{"compound": "Al2GaP3", "space_group": "P3m1", "system": "Sn substituting for Al (site 2 of 2), 1 in 8", "method": "PBEsol", "remark": "doubtful: it includes the strain energy of another functional's geometry", "ΔE_sub [eV]": 1.88}
{"compound": "LiMg2Ga intermetallic", "space_group": "Fm-3m, #225", "method": "LDA", "a-axis length [angstrom]": 6.513, "expt.": "a = 6.569 Å (diffraction)"}
{"compound": "TiGe2O6", "space_group": "C2, #5", "method": "MACE-MPA-0 (machine-learned potential)", "shear modulus (VRH average) [GPa]": 19.81, "Young's modulus (Voigt–Reuss–Hill average) [GPa]": 46.80, "maximum phonon frequency at Γ (simulation cell) [cm^-1]": 861.9, "GeO2–TiO2 mixing energy (P3121 endmembers as reference) [meV per atom]": -8.201, "Poisson's ratio (Voigt–Reuss–Hill average)": 0.181, "longitudinal sound speed in the polycrystalline material [km s⁻¹]": 3.947}
{"compound": "2H-tin(IV) sulfide", "system": "ε_biaxial = -1.6%, strain plane (0001)", "method": "PBE+D3(BJ)", "a-axis length [angstrom]": 3.609, "lattice constant c [angstrom]": 5.889, "expt.": "unstrained SnS2 (trigonal layered, P-3m1): a = 3.646, c = 5.893 Å (single crystal, single-crystal XRD)"}
{"compound": "titanium monosilicide(100) surface", "space_group": "Cmmm, #65", "system": "14.5 Å thin film", "method": "PBE", "electron work function [eV]": 3.85}
{"compound": "aluminum indium sulfide AlIn3S6", "space_group": "R3, #146", "system": "neutral H_i, cell size N_atoms = 30", "method": "TPSS", "computed width of the largest electronic gap close to E_F [eV]": 1.288, "computed energy of the lowest unoccupied state relative to the highest occupied state [eV]": 0.000}
{"compound": "chromium difluoride", "space_group": "P21/c, #14", "system": "O_F, 12.5% O-doped, under -1.2% (100) epitaxial strain", "method": "r2SCAN+rVV10", "net magnetic moment of the simulation cell (spin only) [Bohr magnetons]": 15, "largest single-site spin moment (m_max) [Bohr magnetons]": 3.074}
{"compound": "hafnium tantalum niobium carbide HfTaNbC3", "space_group": "P3m1, #156", "system": "neutral V_Nb, 24-atom simulation cell, with respect to the elemental phases", "method": "LDA", "remark": "doubtful: it includes the strain energy of another functional's geometry", "formation energy E_f [eV]": 6.54}
{"compound": "BeZn2S2Te(010) surface", "space_group": "Imm2, #44", "system": "7.8 Å thin film", "method": "HSE06@PBE", "E_vac − E_CBM [eV]": 2.94}
{"compound": "orthorhombic barium iodide(001) surface", "system": "16.3 Å thin film", "method": "PBE", "surface formation energy [J m-2]": 0.10}
{"compound": "yttrium titanium nickel oxide Y2TiNiO6", "space_group": "P21/c, #14", "method": "HSE06", "net magnetic moment μ [μB/atom]": 0.20}
{"compound": "Al2AsSb(11-20) surface", "space_group": "P3m1, #156", "system": "8.4 Å thin film", "method": "PBE", "remark": "doubtful: it includes the strain energy of another functional's geometry", "surface formation energy [J m-2]": 0.47}
{"compound": "Pb6C4SnGe", "space_group": "C2, #5", "method": "PBE", "electronic DOS in a window of about ±0.4 eV centered on the Fermi energy [states/eV per atom]": 0.242, "Pb3C2Ge–Pb3C2Sn mixing energy (C2221 endmembers as reference) [meV per atom]": 7.196}
{"compound": "titanium niobium nitride Ti2NbN3", "space_group": "I4/mmm, #139", "system": "neutral V_N (next to 4 Nb and 2 Ti), 30-atom simulation cell, with respect to the elemental phases", "method": "PET-MAD-S 1.6 (machine-learned potential)", "formation energy E_f [eV]": 1.20}
{"compound": "lanthanum copper indium oxide LaCu2InO4", "space_group": "C2/m, #12", "method": "PBE", "ΔH_f [eV/atom]": -1.66}
{"compound": "scandium indium nitride ScInN2", "space_group": "P4/mmm, #123", "system": "neutral V_Sc, 32-atom simulation cell, with respect to the elemental phases", "method": "SevenNet-l3i5+D3(BJ) (machine-learned potential)", "formation energy E_f [eV]": 7.33}
{"compound": "gallium aluminum nitride GaAl5N6", "space_group": "R3, #146", "system": "C_N (site 4 of 4), x_C = 16.7%", "method": "LDA (VWN)", "remark": "doubtful: the moment doesn't fit the electron count, so bands are partly filled on this k-mesh", "net magnetic moment of the simulation cell (spin only) [Bohr magnetons]": 0.823, "largest single-site spin moment (m_max) [Bohr magnetons]": 0.290}
{"compound": "cesium lead tribromide", "space_group": "I4/mcm, #140", "method": "WC", "computed VBM–CBM gap [eV]": 1.72}
{"compound": "tricopper antimonide", "system": "(100) thin film, thickness ≈ 9 Å", "method": "optB88-vdW", "electronic DOS in a window of about ±0.2 eV centered on the Fermi energy [states/eV per atom]": 0.251}
{"compound": "WMo intermetallic", "space_group": "P21/m, #11", "system": "(001) surface, 10.3 Å thin film", "method": "PBEsol", "electronic DOS in a window of about ±0.2 eV centered on the Fermi energy [states/eV per atom]": 0.755}
{"compound": "Ti2GaAl intermetallic", "space_group": "Cmmm, #65", "system": "neutral V_Ga, +0.75% biaxial strain in the (100) plane ({100} in the parent tetragonal cell), 32-atom supercell", "method": "PBEsol", "average outward displacement of the defect's nearest neighbors [angstrom]": -0.005, "maximum host-atom displacement [angstrom]": 0.047}
{"compound": "YHfCoNi", "space_group": "Pmc21", "system": "(010) surface, 10.3 Å film", "method": "PBE", "electronic DOS in a window of about ±0.2 eV centered on the Fermi energy [states/eV per atom]": 0.838}
{"compound": "silver copper bromide AgCuBr2", "space_group": "P3m1, #156", "system": "(11-20) surface, 8.3 Å thin film", "method": "PBEsol", "remark": "doubtful: it includes the strain energy of another functional's geometry", "surface formation energy [J m-2]": 0.06}
{"compound": "ZnZrI6", "space_group": "R3", "system": "neutral H interstitial, 32-atom cell", "method": "PBE+D3(BJ)", "maximum host-atom displacement [angstrom]": 0.404}
{"compound": "CoNiGeSi(100) surface", "space_group": "P21, #4", "system": "13.5 Å thin film", "method": "PBEsol", "electron work function [eV]": 4.81}
{"compound": "hafnium tungsten oxide HfWO4", "space_group": "P21, #4", "method": "LAK", "remark": "doubtful: it includes the strain energy of another functional's geometry", "ΔH_f [eV/atom]": -2.80}
{"compound": "GeSi3", "space_group": "P-6m2, #187", "system": "P_Si (site 1 of 3), 1/24 substitution", "method": "PET-MAD-S 1.6 (machine-learned potential)", "ΔE_sub [eV]": 0.00}
{"compound": "Zn6Se2STe3", "space_group": "P31m, #157", "method": "Stillinger-Weber (force field)", "bulk elastic modulus [GPa]": 84}
{"compound": "β-silicon carbide", "method": "PBE+D3", "remark": "doubtful: it includes the strain energy of another functional's geometry", "ΔH_f [eV/atom]": -0.29, "expt.": "formation enthalpy = -65.3 kJ/mol (cubic, beta, 298.15 K)"}
{"compound": "W4Mo3 intermetallic", "space_group": "I4/mmm, #139", "system": "(001) surface, 11.0 Å thin film", "method": "PBEsol", "electron work function [eV]": 4.24}
{"compound": "TaNbFe4Al2 intermetallic", "space_group": "R-3m, #166", "system": "(11-20) surface, 6.3 Å thin film", "method": "MACE-MPA-0 (machine-learned potential)", "surface formation energy [J m-2]": 2.18}
{"compound": "strontium hafnium zirconium oxide Sr2HfZrO6", "space_group": "I4/m, #87", "system": "(100) surface, 11.6 Å thin film", "method": "PBE", "surface formation energy [J m-2]": 1.09}